With r2SCAN, we obtain for tetragonal CuHg2BS4 [#82] (under uniaxial strain of -0.75% in the [100] direction) an atomic volume of 19.2 A^3/atom.
Calculations on trigonal ordered In0.25Al0.75As [#156] with r2SCAN yield an atomic volume of 24.2 A^3/atom.
Experimentally, InNbO4 (P2/c) has a volume of 11.96 Å³/atom (diffraction). Calculations on cubic InNbO4 [#216] with HSE06 yield an atomic volume of 29.1 A^3/atom.
Calculations on rhombohedral CaZrF6 [#148] with LDA (remark: doubtful: the cells may differ in a second way, such as a distortion that only some of them made, so their differences needn't come from the stated change) yield an atomic volume of 17.4 A^3/atom.
With HSE06, we obtain for monoclinic Cs3La2ScS6 [#8] an atomic volume of 30.5 A^3/atom.
With HSE06, we obtain for TaSi4C5 [P3m1] an atomic volume of 11.1 A^3/atom.
With r2SCAN, we obtain for tetragonal YSc2InP [#123] an atomic volume of 25.1 A^3/atom.
Calculations on rhombohedral CsYS2 [#160] with HSE06 yield an atomic volume of 29.1 A^3/atom.
Calculations on CuAgCdSiS2Te2 [C2] with LDA+U yield an atomic volume of 23.5 A^3/atom.
With HSE06, we obtain for orthorhombic ordered Si0.25Ge0.75 [#44] an atomic volume of 22.1 A^3/atom.
With r2SCAN, we obtain for orthorhombic NbVO5 [#31] (+2.4% (001) biaxial strain) an atomic volume of 13.5 A^3/atom.
Calculations on trigonal LiOsF6 [#149] with HSE06 yield an atomic volume of 12.6 A^3/atom.